Q: What does HSE06 give for alpha-strontium metagermanate?
A: The computed least direct gap is 5.37 eV, the density is 4.30 g/cm³ and the energy above competing phases is -57 meV/atom.
Measurements on SrGeO3 (cubic perovskite, Pm-3m) find a smallest direct gap of 3.5 eV. Measurements on SrGeO3 (triclinic, P-1) find a density of 4.47 g/cm³ (direct density measurement).

Task: estimate the r²SCAN result for Ca8N5 (C2/m).
Answer: bulk modulus 51 GPa

Task: estimate the r2SCAN+DMFT at 600 K with a fixed double counting result for Fe5Al6 (I4/mmm) (double counting: fixed, bands: r2scan, kelvin: 600).
Answer: resistivity's change with a tenth of the assumed scattering rate 56 %

Q: What does r²SCAN give for NaLuO2 (R-3m)?
A: The formation energy is -3.1 eV/atom.

Q: What does r²SCAN give for the (12-32) surface of Gd3InO6 (R-3)?
A: The surface energy is 1.3 J/m2.

Q: What does Boltzmann equation in r2SCAN give for Cu2InBS4 (I-42m) (temperature: 300)?
A: The mean lattice thermal conductivity in r2SCAN at 300 K is 6.16 W/(m K), the lattice thermal conductivity in its worst direction at 300 K by the Boltzmann equation in r2SCAN is 4.86 W/(m K), the ratio of the best direction's lattice thermal conductivity to the worst's at 300 K by the Boltzmann equation in r2SCAN is 1.40, the mean width of the phonons, as a share of their frequency, at 300 K by the Boltzmann equation in r2SCAN is 2.17 % and the share of the lattice thermal conductivity that is tunnelling between modes at 300 K by the Boltzmann equation in r2SCAN is 2.25 %.

Task: estimate the r²SCAN result for ordered Y2Se0.5S2.5 (C2/m).
Answer: density 3.75 g/cm³, energy above competing phases 86 meV/atom and cohesive energy 5.67 eV/atom

Task: estimate the r²SCAN result for Ga2SiO5 (Pnnm).
Answer: shear modulus 73 GPa and Young's modulus 188 GPa

Q: What does r2SCAN+rVV10 give for HfSe5 (Cmcm)?
A: The transmittance of daylight through a film 10 nm thick is 39 %, the plasmonic quality −ε1/ε2 at 633 nm is 0.00, the reflectance at 633 nm is 47 % and the contrast of the reflectance between polarisations at 633 nm is 36 points.

Q: What does HSE06 with spin-orbit coupling give for ZnIn2Se4 (I-4)?
A: The excess of the least direct gap over the band gap by HSE06 with spin-orbit coupling is 0.00 eV and the narrowing of HSE06's band gap by spin-orbit coupling is 0.14 eV.

Task: estimate the r²SCAN result for NaEuIrH6 (F-43m).
Answer: depth of absorption at 30.4 nm by TDDFT 24.6 nm, depth of absorption at 58.4 nm by TDDFT 15.8 nm, reflectance at 30.4 nm by TDDFT 0.65 % and reflectance at 58.4 nm by TDDFT 2.37 %

Q: What does r²SCAN give for LiNbN2 (Pnma)?
A: The electronic permittivity by r2SCAN is 8.25.

Q: What does r2SCAN with the coupling to phonons give for NdNiRuGe2 (P4/nmm)?
A: The Sommerfeld coefficient γ in r2SCAN is 10.34 mJ/(mol K²).

Task: estimate the r2SCANh result for CaHgO2 (R-3m).
Answer: formation energy -1.9 eV/atom

Q: What does r²SCAN give for Sr2FeO4 (I4/mmm)?
A: The volume is 13 Å³/atom.

Q: What does r2SCAN, with independent particles give for LiMn3O6 (Cm) (gap: own, wavelength: 248, period: 100, width: 30, height: 150)?
A: The film's refractive index n at 248 nm is 2.46 and the film's extinction coefficient k at 248 nm is 1.68.